Calculated properties

CaPt5 in P6/mmm, (11-20) surface by r²SCAN → work function Φ 4.7 eV
Ga3Al8BiP12 in #1 by B3LYP → calculated bandgap energy 1.4 eV
BaAs2Se4 in #14 by r2SCAN+rVV10 → total magnetic moment per atom 0.0 μB/atom
Zn16Ti16O47Se in #1 by r2SCANh → calculated E_gap with SO coupling 3.03 eV, mass density 5.27 g cm⁻³, decomposition energy ΔEd (compound minus competing phases) 81 meV per atom
Bi7Ta3O18 in #1 by r²SCAN → high-frequency dielectric constant ε∞ (r2SCAN) 5.53
Ba3Ge5 in #63, (110) surface by r²SCAN → work function Φ 2.7 eV
Fe4Al3Si in #2 by r²SCAN → formation energy from the elements -0.1 eV per atom
Ba2CaO3 in #164 by r²SCAN → self-trapped hole level depth 1.33 eV, STH binding energy 0.498 eV
ordered Ba0.25Sr0.75O in #221 by a calculation of effective masses (r2SCAN on HSE06's structure, without spin-orbit coupling) → vertical energy spacing from the valence band edge to the next band below 0.00 eV
BaGa2SiS6 in #1 by r2SCAN+rVV10 → calculated bandgap energy 3.1 eV [lab value: BaGa2SiS6 (alloy, R3): band gap 3.75 eV]
ordered Mg0.5Cd0.5Po in #160 by r²SCAN → formation energy from the elements -0.6 eV per atom
Y15CoO16(O2)8 in #8 by r²SCAN (remark: the magnetic order is undecided) → total magnetic moment per atom 0.1 μB/atom
Bi3SbO7 in #2 by HSE → calculated smallest direct band-gap energy Eg,dir 3.73 eV, calculated E_gap with SO coupling 3.39 eV, mass density 8.61 g cm⁻³, decomposition energy ΔEd (compound minus competing phases) -12 meV per atom [lab value: band gap 2.71 eV (powder, UV-vis diffuse reflectance)]
ErNi2Al3 in #191, P interstitial by r²SCAN (remark: 4f moments left out) → interstitial phosphorus binding energy 0.40 eV, ΔV_rel(P_i) 12.8 Å³, total magnetic moment of the cell with one extra P atom relative to the pristine cell 0.00 μB
CaIrSi2 in Cmcm, (110) surface by r²SCAN → work function Φ 3.0 eV
ceria (CeO2) in Fm-3m, interstitial H by the study of a defect in HSE06 (with r2SCAN's lattice and size correction) → deepest defect level from the nearest band edge (HSE06) 0.62 eV, HSE06 donor level of Hi below the conduction band minimum 0.62 eV, E_f(H_i⁺, EF = E_VBM) from HSE06 referenced to H2(g) -1.50 eV
Rh2AlGe2 in #164 by r2SCAN, from the Fermi surface → ⟨ωp⟩ 4.61 eV
Mn5GeSi2 in #38, Al interstitial by r²SCAN → total magnetic moment of the cell with one extra Al atom relative to the pristine cell -1.6 μB
GdFeSi in #129 by r²SCAN → bulk modulus B 84 GPa
Ca2SnO4 in Pbam, (111) surface by r2SCAN+rVV10 → electron affinity (semilocal DFT) 2.08 eV, semilocal IP 5.59 eV
ScZr2N2 in #71, (103) surface by r²SCAN → surface energy γ 1.4 J m⁻²
ZnAl2Se2S2 in #5 by QSGW → minimum direct band gap (QSGW) 4.85 eV
Ta3Ga2N in #213, (210) surface by GGA-PBEsol → surface energy γ 2.2 J m⁻²
Nb2C in P-3m1, dilute As solute by r²SCAN → solution energy of As on the C site 1.33 eV, C-site substitutional solution enthalpy of As at solute saturation 3.25 eV, volume change per As atom substituting for C 12.3 Å³